Task: estimate the PBEsol result for Hg2GeSiAs4 (I-4) ([001] axis strained uniaxially by -1%).
Answer: volume 24.4 Å³ per atom

Experiment gives YCuSi (P63/mmc) a volume of 18.49 Å³/atom (diffraction).
Task: estimate the LDA result for YCuSi (P4/nmm).
Answer: volume 17.3 Å³ per atom

Task: estimate the PET-OMat-S (machine-learned potential) result for ZnSiN2 (I-42d) ((110)-plane biaxial strain: -2%).
Answer: volume 10.2 Å³ per atom

Task: estimate the BLYP+D3(BJ)-ATM result for Ba2PtH4 (I4/mmm).
Answer: volume 17.1 Å³ per atom

Task: estimate the PET-OMAD-S (machine-learned potential) result for Ti6PdAg (Pm-3).
Answer: volume 15.9 Å³ per atom

Task: estimate the MACE-MPA-0 (machine-learned potential) result for CdZnOS (P4/nmm).
Answer: volume 17.2 Å³ per atom

Task: estimate the r2SCAN result for VRu2Ga (Fm-3m).
Answer: volume 13.4 Å³ per atom

In experiments on unstrained TiB2 (P6/mmm), the volume is 8.55 Å³/atom (diffraction).
Q: What does optB86b-vdW give for AlB2-type TiB2 (P6/mmm) (-2.25% uniaxial strain along [11-20])?
A: The volume is 8.4 Å³ per atom.